Computed values

According to DFT-LDA, anatase TiO2 has a lowest zone-centre optic mode frequency (negative when imaginary) of 156.1 1/cm. At the GGA-PBEsol level, cubic Ag2 Mg1 Sc1 (Fm-3m, #225) shows an elastic stiffness coefficient c44 of 49.11 GPa, a ν_VRH of 0.331, a polycrystalline longitudinal sound velocity of 4.424 km/s, a transverse sound velocity vt of the polycrystalline aggregate of 2.223 km/s and a θD from elastic constants of 281.0 K. At the GGA-PBEsol level, Ba2NBr (R-3m) (on the lattice of Ba2NCl) shows a calculated Eg (direct) of 0.730 eV. According to SevenNet-l3i5 (machine-learned potential), ScCdGe (P63mc) has a B0 of 70 GPa. According to GGA-PBE, Ta3NbP4 (C2) has a formation enthalpy of -0.98 eV/atom. When Ge1 Sb1 Ti1 (P4/nmm) is measured, a = 3.702, c = 8.214 Å (295 K, diffraction). At the GGA-PBEsol level, tetragonal Ge1 Sb1 Ti1 (P4/nmm, #129) shows a lattice constant a of 3.675 angstrom, a cell parameter along the c axis of 8.146 angstrom, a crystallographic density Dx of 7.315 g/cm^3 and a mean distance to the closest neighbouring atom of 2.717 angstrom. At the PET-OMAD-S (machine-learned potential) level, cubic N4 Ti1 Y3 (Pm-3m, #221) shows an average volume per atom of 13.1 Å³/atom. According to GGA-PBEsol, rhombohedral ordered Zr0.5Hf0.5N (R-3m, #166) has a θD from elastic constants of 576.0 K. At the GGA-PBE level, YGaN2 (P-4m2) (-3% biaxial strain in the (001) plane) shows a directionally averaged hole effective mass (harmonic mean) of 1.375 m0, a strain energy per atom of 12.47 meV per atom and an average in-plane stress (tensile positive) of -4.603 GPa. When unstrained ZnS (2H, P63mc) is measured, the band gap is 3.91 eV (2 K, gap at Gamma). At the r²SCAN level, wurtzite ZnS (P63mc, #186) (uniaxially strained by +1% along [0001]) shows a calculated bandgap energy of 2.82 eV. At the GGA-PBEsol level, tetragonal Hf1 Zn3 (I4/mmm, #139) (cell parameters taken from HfAl3) shows an in-plane ρλ product of 7.861 10⁻¹⁶ Ω m² and an out-of-plane (c-axis) ρλ product of 7.481 10⁻¹⁶ Ω m². According to GGA-PBE, alpha-GeTe (R3m) (+2% biaxial strain in the (0001) plane, other dimensions held) has an average electron effective mass of 0.29 m0. According to WC, cubic ordered Ta0.5Nb0.5Mo (Fm-3m, #225) has an average DOS within approximately ±0.2 eV of the Fermi level of 0.587 states/eV per atom and a mean magnitude of the group velocity on the Fermi surface of 8.050 10⁵ m/s. According to GGA-PBEsol, B1 KF (biaxially strained by -1% in the (001) plane) has a strain energy per atom of 1.358 meV per atom and an average in-plane stress (tensile positive) of -0.869 GPa. At the r²SCAN level, trigonal C2 Si1 W1 (P3m1, #156) (remark: without LO-TO splitting) shows an ω_max(Γ) of 783 1/cm. At the SevenNet-0 (machine-learned potential) level, B2 HfRu shows a B0 of 202 GPa.